Simulation summary

[PET-OMAD-S+D3(BJ) (machine-learned potential)] AlIrOsZr in F-43m, cubic: polycrystalline longitudinal elastic wave velocity vl = 5.287 km s⁻¹, polycrystalline transverse sound velocity = 2.870 km s⁻¹, ΘD (elastic) = 386.7 K
[vdW-DF-C09] GaInAlBAs4 in Pm, monoclinic, at 1.5 GPa: calculated bandgap energy = 0.4 eV
[GGA-PBEsol] NbWSi4 in P4/nmm, tetragonal: heat of formation = -0.5 eV per atom
[optPBE-vdW] CrV3 in P4/mmm, tetragonal, constrained to the Ta3Cr lattice (remark: doubtful): lowest ω_opt(Γ) (< 0 if imaginary) = 105.6 cm^-1
[WC] Ir2MnTa in I-4m2, tetragonal (remark: not the ground state): magnetic moment = 0.6 μB per atom
[GGA-PBEsol] W3Ta in Immm, orthorhombic, +1% (001) biaxial strain: N(E) within ~0.2 eV of EF = 0.373 states/eV per atom, mean carrier speed at the Fermi energy = 7.760 10⁵ m/s, ΔE vs. the undeformed cell = 4.718 meV per atom, avg. in-plane stress (+ = tension) = 4.647 GPa
[LDA] SrS2 in Immm, orthorhombic: mean atomic volume = 25 Å^3/atom
[r²SCAN] Cs2Ca2AsBi in P4mm, tetragonal (remark: without LO-TO splitting): highest phonon wavenumber at q = 0 (without LO–TO splitting) = 199 cm^-1
[r²SCAN] Ni3ZnY2 in R-3m, rhombohedral: mean atomic volume = 16 Å^3/atom
[GGA-PBEsol] ordered Cs1.5K0.5Se in P-4m2, tetragonal: heat of formation = -1.1 eV per atom
[r²SCAN] ordered K2PbSTe0.5Se0.5 in Pm, monoclinic: heat of formation = -1.0 eV per atom
[GGA-PBEsol] Tl2In3P3S3 in Pm (remark: doubtful: the gap is so narrow that the bands may be inverted): directional harmonic mean hole mass ⟨1/mh*⟩⁻¹ = 0.565 m_0
[HSE06] ordered In2Se2.5S0.5 in Pm, monoclinic: calculated smallest direct gap = 1.644 eV
[HSE06] wurtzite InP, -4.5% (10-10) biaxial strain: calculated smallest direct gap = 1.327 eV [experimental value: InP (P63mc): band gap 1.42 eV (nanostructure, 300 K, photoluminescence)]
[PBEsol on HSE06 bands + spin-orbit coupling] rock-salt SrSe, -1.2% (001) biaxial strain: one-third of the trace of the electron mobility tensor at 300 K = 53.31 cm2/V·s, 300 K electron mobility averaged within the strain plane = 52.61 cm2/V·s, μe at 300 K (⊥ strained plane) = 54.71 cm2/V·s
[PET-OMat-S (machine-learned potential)] MgGeN2 in P6_3/mmc, hexagonal (remark: without LO-TO splitting): highest phonon wavenumber at q = 0 (without LO–TO splitting) = 990 cm^-1